At the rSCAN level, the CsCl-type LiAg(110) surface (film thickness 6.7 Å) shows an average DOS within approximately ±0.2 eV of the Fermi level of 0.283 states/eV per atom.

According to GGA-PBEsol, CeAgSb2 (P4/nmm) has a magnetization M of 0.13 μ_B/atom. Measurements on CeAgSb2 (P4/nmm) find a saturation moment per atom of 0.1 μB (tetragonal ZrCuSi2 type, single crystal, 2 K, SQUID magnetometry).

According to r²SCAN, the MoSi(001) surface (P213) (film thickness 9.7 Å) has a vacuum work function of 4.11 eV.

At the GGA-PBE level, the (100) surface of NiPb3P4 (I-42m) (5.9 Å film) shows a surface energy γ of 0.21 J/m2.

At the GGA-PBEsol level, GaAlP2 (Pmn21) shows an average high-frequency dielectric constant of 9.415 and a direction-averaged n(0) of 3.068.

At the r²SCAN level, the Al2NP(11-20) surface (P3m1) (film thickness 10.5 Å) shows an average nearest-neighbor distance of 1.975 angstrom, a film thickness (nucleus to nucleus) of 9.827 angstrom and a shortest interatomic contact of 1.802 angstrom.

At the HSEsol level, a nanosheet of GeBi2S2Te2 (R3m) (thickness 1 layer) shows a theoretical Eg of 1.20 eV.

According to GGA-PBE, BiSb3S2Te4 (Cm) has a formation energy from the elements of -0.20 eV atom⁻¹.

At the HSE06@PBE level, thallium gallium telluride (I4/mcm) shows a theoretical minimum direct band gap of 0.614 eV.

At the r²SCAN+D3(BJ) level, an arsenic-on-sulfur substitution (next to 1 Mo and 2 W) in WMo2VS8 (Pmm2) (12.5% As doping) shows an a-axis length of 3.166 angstrom, a c-axis lattice parameter of 5.517 angstrom, an average nearest-neighbor distance at the 3-coordinate dopant site of 2.577 angstrom and a relative change in volume per atom of 0.550 %.

At the LDA level, the FeCo2Ni3(100) surface (C2/m) (film thickness 8.0 Å) (remark: doubtful: it includes the strain energy of another functional's geometry) shows a surface energy γ of 2.62 J/m2.

According to GGA-PBEsol, a nanosheet of Ge4P2BrCl (remark: doubtful) has an E_vac − E_VBM of 5.38 eV.

According to AM05, the iron palladium(10-10) surface (R-3m) (film thickness 6.3 Å) has a magnetization M of 1.67 μ_B/atom.

According to rVV10, a nanosheet of TaSTe (R3m) (thickness 1 layer) (remark: doubtful) has a vacuum work function of 4.95 eV.

According to r²SCAN, a cobalt-on-copper substitution in krutaite (copper diselenide) (1/8 substitution) has an average DOS within approximately ±0.4 eV of the Fermi level of 0.519 states/eV per atom.

According to LDA, a nanosheet of α-stannous oxide (thickness of 2 layers) has an E_vac − E_VBM of 4.53 eV. As measured, SnO (P4/nmm) has an ionisation energy of 4.65 eV (film, p-type, measured in air, photoelectron spectroscopy in air).

At the r²SCAN level, the 211 MAX phase vanadium aluminum carbide(10-10) surface (film thickness 10.0 Å) shows an average DOS within approximately ±0.2 eV of the Fermi level of 0.702 states/eV per atom.

According to r²SCAN, the (11-20) surface of CoSe (P63/mmc) (5.3 Å film) (remark: doubtful: it includes the strain energy of another functional's geometry) has a surface energy γ of 0.59 J/m2.

At the MACE-MPA-0 (machine-learned potential) level, a neutral selenium-on-molybdenum antisite defect (site 2 of 2) in WMo3Se8 (P-6m2) (36-site supercell, all Δμ = 0 relative to the elemental phases) (remark: doubtful: it includes the strain energy of another functional's geometry) shows a defect formation energy of 4.53 eV.

At the r²SCAN level, Zr2TiN3 (I4/mmm) shows an a-axis length of 3.180 angstrom and a c-axis lattice parameter of 13.49 angstrom.

At the GGA-PBEsol level, a neutral germanium vacancy in a sheet of SnGeC2 (periodic cell with 32 atoms) (remark: doubtful) shows a total magnetic moment per cell of 4 μB.

At the MACE-MPA-0 (machine-learned potential) level, Cd2GeSiO6 (P21/c) shows a formation energy from the elements of -1.73 eV atom⁻¹.

According to WC, the (10-10) surface of Mg2SnS3 (P-3m1) (9.8 Å film) has an E_vac − E_VBM of 4.13 eV.

At the GGA-PBEsol level, TiNbN2 (I41/amd) shows an average DOS within approximately ±0.2 eV of the Fermi level of 0.451 states/eV per atom.